First-principles data

monoclinic ZrMo2SnS8 (space group #3); rev-vdW-DF2; near-Fermi-level density of states (DOS, window half-width ≈ 0.4 eV) 0.533 states/eV per atom
Pt4Bi7Sb (space group R3), +5.4% shear strain between [1-100] and [11-20]; r2SCAN; near-Fermi-level density of states (DOS, window half-width ≈ 0.4 eV) 0.341 states/eV per atom
trigonal ordered Hf0.25Zr0.25Ti0.5W2 (space group #156), (0001) in-plane biaxial strain of -2.4%; PBE; near-Fermi-level density of states (DOS, window half-width ≈ 0.4 eV) 0.609 states/eV per atom; energy relative to the unstrained structure 24.82 meV atom⁻¹; average in-plane normal stress (+ tensile, − compressive) -9.454 GPa
cubic Mn3CuZn4 (space group #229), (111) in-plane biaxial strain of -3%; LDA; near-Fermi-level density of states (DOS, window half-width ≈ 0.4 eV) 0.597 states/eV per atom; largest atomic spin magnetic moment 2.961 Bohr magnetons
hexagonal MoReS3Se (space group #187), (0001) plane strained biaxially by +3%, remaining dimensions unchanged; WC; near-Fermi-level density of states (DOS, window half-width ≈ 0.4 eV) 0.495 states/eV per atom
hexagonal TaRuN2 (space group #174); PBEsol; near-Fermi-level density of states (DOS, window half-width ≈ 0.4 eV) 0.622 states/eV per atom
trigonal Hf3W3Si2C4 (space group #156); SCAN; near-Fermi-level density of states (DOS, window half-width ≈ 0.4 eV) 0.426 states/eV per atom
trigonal Ga3N2P (space group #156); PBE; near-Fermi-level density of states (DOS, window half-width ≈ 0.4 eV) 0.052 states/eV per atom
tetragonal Cr3AgN (space group #115); PBEsol; near-Fermi-level density of states (DOS, window half-width ≈ 0.4 eV) 0.870 states/eV per atom; largest atomic spin magnetic moment 2.251 Bohr magnetons
monoclinic Li5GeP3 (space group #15); LDA; near-Fermi-level density of states (DOS, window half-width ≈ 0.4 eV) 0.214 states/eV per atom
L10 PtFe; PBEsol; near-Fermi-level density of states (DOS, window half-width ≈ 0.4 eV) 1.145 states/eV per atom; largest atomic spin magnetic moment 2.906 Bohr magnetons; vs measured: ordered moment = 2.8 μB (for Fe, by neutron diffraction, on a bulk sample)
orthorhombic Si7C3Ge4 (space group #44); r2SCAN; near-Fermi-level density of states (DOS, window half-width ≈ 0.4 eV) 0.085 states/eV per atom
Mo5B2Si (T2); PBE; near-Fermi-level density of states (DOS, window half-width ≈ 0.4 eV) 0.624 states/eV per atom
trigonal As2AlB3N6 (space group #156), under 4 GPa pressure; r²SCAN+D4; near-Fermi-level density of states (DOS, window half-width ≈ 0.4 eV) 0.179 states/eV per atom
rhombohedral AuInCl4 (space group #166); PBE+D3(BJ) (remark: doubtful); near-Fermi-level density of states (DOS, window half-width ≈ 0.4 eV) 0.942 states/eV per atom
Pt9Al2Ge (space group P-3m1), on the lattice of Ni9Al2Ge; PBEsol; near-Fermi-level density of states (DOS, window half-width ≈ 0.4 eV) 0.288 states/eV per atom